First-principles data

Formula	Symmetry	Case	Method	Result	observed
Tb2O2S	P-3m1	-	WC	density of states within about 0.2 eV of the Fermi energy 2.662 states/eV per atom; spin polarisation of the electronic states near the Fermi level -100 %; highest spin magnetic moment among all atomic sites 5.905 Bohr magnetons	ordered moment 8.36 μB (for Tb, 1.5 K)
cinnabar (HgS)	P3221	-0.8% biaxial strain in the (11-20) plane	rVV10	average volume per atom 24.8 Å^3/atom	unstrained HgS (P3221): volume 23.55 Å³/atom (diffraction)